Simulation summary

DFT-PBE predicts that TeCl4 [C2/c] (remark: it relaxed far from the starting structure) has a formation energy of -0.66 eV/atom. When it is measured, the formation enthalpy is -326.4 kJ/mol, or -0.6766 eV/atom (298 K).

DD-r²SCANH with spin-orbit coupling predicts that Tl2TeI6 [P21/c, No. 14] (on the r2SCAN+rVV10 structure) has a theoretical band gap of 2.11 eV. In experiments on it, the optical gap is 1.47 eV (optical).

BEEF-vdW gives chromium monosilicide (CrSi) [P213, No. 198] a lattice constant a of 4.595 Å. Measurements on it find a = 4.629 Å (B20 (FeSi type), X-ray diffraction).

r²SCAN+D3 gives langasite-type calcium tantalum gallium silicate a bulk modulus of 116 GPa.

RPBE gives Re2Al [I4/mmm, No. 139] a lattice constant a of 3.010 Å and a lattice constant c of 9.703 Å. Measurements on it find a = 2.98, c = 9.58 Å (powder).

r²SCAN0 predicts that rhombohedral Bi2Te3 [R-3m] has a lattice constant a of 4.380 Å and a lattice constant c of 32.559 Å. Experiment gives it a = 4.38, c = 30.6 Å (tellurobismuthite, natural mineral, trace Se, X-ray powder diffraction).

revPBE predicts that SrIn2As2 [P63/mmc, No. 194] has an isotropic shear modulus of 26.8 GPa, an isotropic Young's modulus of 65.4 GPa, an isotropic Poisson's ratio of 0.221, an elastic constant C11 of 75.5 GPa, an elastic constant C12 of 18.7 GPa and an elastic constant C13 of 21.5 GPa.

r²SCAN+D4 predicts that lime (CaO) has a volume of 13.7 Å³/atom. In experiments on it, the volume is 13.91 Å³/atom (diffraction).

r²SCAN+rVV10 gives B2 TiOs [Pm-3m] a lattice constant a of 3.073 Å. Measurements on it find a = 3.07 Å (CsCl type).

r²SCAN+U with independent particles and r²SCAN+U's gap, at 589 nm predicts that barium manganese trioxide (BaMnO3) [P63mc, No. 186] (on the r2SCAN+U structure) has a refractive index of 2.47 and a birefringence of 0.387.

MS2 predicts that trilithium nitride (Li3N) [P6/mmm, No. 191] has a formation energy of -0.40 eV/atom. Measurements on it find a formation enthalpy of -164.93 kJ/mol (298 K, solution calorimetry).

vdW-DF3-opt2 gives ThSi2-type BaGe2 [I41/amd] a volume of 27.8 Å³/atom. In experiments on it, the volume is 27.93 Å³/atom (diffraction).

r²SCAN+rVV10 predicts that geversite (platinum diantimonide) has an elastic constant C33 of 254 GPa, an elastic constant C44 of 59.2 GPa and an elastic constant C66 of 59.2 GPa. In the lab, it shows a C44 of 59 GPa (pyrite, single crystal, 298 K, ultrasonic pulse-echo).

HSE06+D3 predicts that NdGaO3 [Pnma] (remark: the highest polar mode's) has a TO phonon at Γ of 624 cm⁻¹.

AM05 predicts that layered lithium cobalt dioxide has an elastic constant C33 of 219 GPa, an elastic constant C44 of 58.2 GPa and an elastic constant C66 of 126 GPa.

r²SCANh predicts that Tl-2212 (TBCCO-2212) (remark: in its own antiferromagnetic order) has a magnetic moment of 0.00 μB/atom.

r²SCAN+rVV10, corrected for spin-orbit coupling gives stibiocolumbite (NbSbO4) a formation energy of -2.34 eV/atom.

hybrid DFT (HSE06) predicts that cerussite (lead(II) carbonate) has a theoretical band gap of 4.84 eV. In the lab, it shows a band gap of 4.4 eV.

DFT (r2SCAN) predicts that Ag2CrO4 [Pnma] has a volume of 13.7 Å³/atom. Measurements on Ag2CrO4 (Pnma) find a volume of 13.99 Å³/atom (diffraction).

BLYP gives TmAu3 [Pmmn] a formation energy of -0.79 eV/atom.

HSEsol gives rubidium metaborate (RbBO2) [R-3c, No. 167] a volume of 15.8 Å³/atom. In experiments on RbBO2 (R-3c), the volume is 16.12 Å³/atom (293 K, diffraction).

optB88-vdW gives C14 HfMn2 a formation energy of -0.29 eV/atom. Measurements on it find a formation enthalpy of -61 kJ/mol (give or take 0.021, by direct synthesis calorimetry).

PBE+D3 predicts that tetragonal bismuth(III) oxybromide [P4/nmm, No. 129] (remark: the highest of several in any direction) has a LO phonon at Γ of 502 cm⁻¹.

hybrid DFT (HSE06) gives hedenbergite (CaFeSi2O6) a formation energy of -2.76 eV/atom. Measurements on it find a formation enthalpy of -2839.9 kJ/mol (hedenbergite, 298.15 K).

BEEF-vdW predicts that titanium aluminium carbide 312 MAX phase has a longitudinal speed of sound of 8.84 km/s, a transverse speed of sound of 5.51 km/s and a Debye temperature of 774 K. Measurements on it find a longitudinal speed of sound of 8.88 km/s (polycrystal, ultrasonic pulse-echo), a transverse speed of sound of 5440 m/s, or 5.44 km/s (312 MAX phase) and a Debye temperature of 758 K (polycrystal, from elastic constants, ultrasonic pulse-echo).

HSEsol gives ferrite (elemental iron) a magnetic moment of 2.85 μB/atom. In experiments on it, the saturation moment per atom is 2.22 μB (bulk).

B3LYP predicts that RbBi2 [Fd-3m, No. 227] has a formation energy of -0.26 eV/atom.

MS2 predicts that Ta2AlC MAX phase (remark: the same as without the splitting, since it is a metal in MS2) has a highest phonon at Γ with LO-TO splitting of 685 cm⁻¹.

DFT (LDA) predicts that BaHgS2 [Pmc21, No. 26] has a formation energy of -1.25 eV/atom.

revPBE+D3 predicts that molybdenum(III) bromide (MoBr3) [Pmmn, No. 59] has a formation energy of -0.48 eV/atom. In experiments on MoBr3 (phase not stated), the formation enthalpy is -284 kJ/mol (298 K).

PBE0 gives Na2Zn3(SeO3)4 [C2/c, No. 15] (on the r2SCAN structure) a theoretical least direct gap of 6.00 eV.

DFT-PBE predicts that Ni2MnIn [Fm-3m, No. 225] has a lattice constant a of 6.062 Å. Experiment gives it a = 6.068 Å.